Simulation summary

Fe₅AlSi₄ (P2₁2₁2₁) was studied in r²SCAN, where its net magnetic moment equals 0.64 μB per atom.
A (001) slab of InSn₂Br₅ (I4/mcm) was studied in r2SCAN+rVV10, where its adsorption energy of CO by the try's functional equals -0.144 eV and its length of the adsorbed CO's bond equals 1.126 Å.
Within r²SCAN, the (001) surface of K2FeC4O4 (Fddd) (no spin) is found to have an ionization potential of 4.22 eV.
Within r²SCAN, a (0001) slab of Li₆Cu₇ (R3̄m) (remark: on (0001), O next to Li, H to Cu and Li) is found to have a barrier to splitting adsorbed H2O in r2SCAN of 0.27 eV and a transition-state energy for splitting H2O in r2SCAN of -0.635 eV.
Within vdW-DF3-opt2, 1T-NbTe₂ (P3̄m1) is found to have a net magnetic moment of 0.00 μB per atom.
FeCo₅ (P3̄m1) was studied in r²SCAN, where its shear modulus equals 109 GPa and its Young's modulus equals 278 GPa.
Sr3Au4Ge4 (Immm) was studied in r²SCAN, where its shear modulus equals 28 GPa and its Young's modulus equals 74 GPa.
TiNbB₂ (Amm2) was studied in r²SCAN, where its surface energy of the lowest termination of the easiest face equals 2.81 J/m².
The neutral Y vacancy (V_{Y}) in Y₅CuS₄ (C2/m) was studied in r²SCAN, where its change of the net moment by a vacancy equals 0.00 μB.
Within HSE06, Ge(TeO₃)₂ (P2₁/c) is found to have a calculated band gap of 5.38 eV.
Ag4SiSe4 (I-4) was studied in DD-RSH-CAM with spin-orbit coupling, where its calculated band gap equals 1.38 eV.
A (332) slab of anti-Th3P4-type La₄Sb₃ was studied in r2SCAN+rVV10, where its surface energy equals 1.08 J/m².
In experiments on NdCuOTe (P4/nmm), the band gap is 2.26 eV (293 K, optical absorption edge). NdCuOTe (P4/nmm) was studied in HSE06 (remark: 4f levels left out), where its calculated least direct gap equals 2.60 eV and its calculated band gap with spin-orbit coupling equals 2.04 eV.
The neutral Mo vacancy (V_{Mo}) in Mo₄N₃ (Imm2) was studied in r2SCAN with the RPA's correction, where its energy of a vacancy of the least electronegative element with the RPA's correction equals 1.60 eV.
A (0001) slab of CeNiGe (P6₃/mmc) was studied in r²SCAN, where its work function equals 1.82 eV.
Dy₂Zr₂O₇ pyrochlore was studied in r²SCAN, where its volume equals 13.1 Å³ per atom.
A (202̄1) slab of LiHoGe (P6̄2m) was studied in r²SCAN, where its surface energy equals 1.24 J/m².
N in an interstitial position (Nᵢ) in Zr₃GaO (Cmcm) was studied in r²SCAN, where its volume that one added N atom takes up equals 5.0 Å³ and its change of the cell's net moment with one N atom added equals 0.00 μB.
ScNiCu₂ (I4/mmm) was studied in r²SCAN, where its shear modulus equals 35 GPa and its Young's modulus equals 97 GPa.
PaAu₂ (P6/mmm) (NSP calculation) was studied in r2SCAN+rVV10, where its volume equals 20.2 Å³ per atom.
PrB₁₂ (Fm3̄m) was studied in r²SCAN, where its density equals 4.10 g/cm³, its energy above competing phases equals 93 meV/atom and its states at Fermi level equals 0.07 per eV per atom.
K2B4O5(OH)4·H2O (P-1) was studied in r²SCAN, where its net magnetic moment equals 0.00 μB per atom.
Within r2SCAN+rVV10, Nb₂PtTe₆ (C2/m) is found to have a net magnetic moment of 0.00 μB per atom.
PtSnO₄ (P2/m) was studied in DD-r2SCANH with spin-orbit coupling, where its excess of the least direct gap over the band gap by DD-r2SCANH equals 0.00 eV.